Calculated properties

* cotunnite-type SnCl₂: PBE0@PBE calculated band gap 4.64 eV [experiment: band gap 3.9 eV (300 K, diffuse reflectance)]
* Si9Ge3N16 in P1, -1.5% biaxial strain in the (100) plane: HSE06@PBE calculated band gap 5.57 eV
* SnTaSe₄, ultrathin sheet: WC calculated band gap 0.00 eV
* ordered In₀.₅Ga₀.₅P in P3m1: GW (G0W0 from PBE) calculated band gap 1.27 eV [experiment: In0.5Ga0.5P (phase not stated): band gap 1.8 eV]
* T′-La2PdO4 in I4/mmm, at 6 GPa: r2SCAN+rVV10 calculated band gap 0.00 eV
* TaNO in C2/m, +2% biaxial strain in the (001) plane: PBEsol calculated band gap 2.24 eV [experiment: unstrained TaNO (C2/m): optical gap 2.15 eV (roughly, at an unstated temperature)]
* La4O4SSe in P2/m, +3.6% biaxial strain in the (001) plane: PBEsol calculated band gap 2.31 eV
* cubic perovskite SnSrO₃, -2% uniaxial strain along [111]: PBE (remark: doubtful) calculated band gap 1.04 eV [experiment: unstrained SnSrO3 (Pnma): band gap 4.0 eV (approximate value)]
* monoclinic ZrO₂, -0.8% biaxial strain in the (010) plane: PBEsol calculated band gap 3.61 eV [experiment: unstrained ZrO2 (P21/c): band gap 5.3 eV]
* La2FeAlO6 in P4/mmm, at 5 GPa: PBE calculated band gap 0.00 eV
* ScSbI6 in R3: vdW-DF-cx calculated band gap 2.08 eV
* WS₃ in P-42₁m: r2SCAN calculated band gap 0.00 eV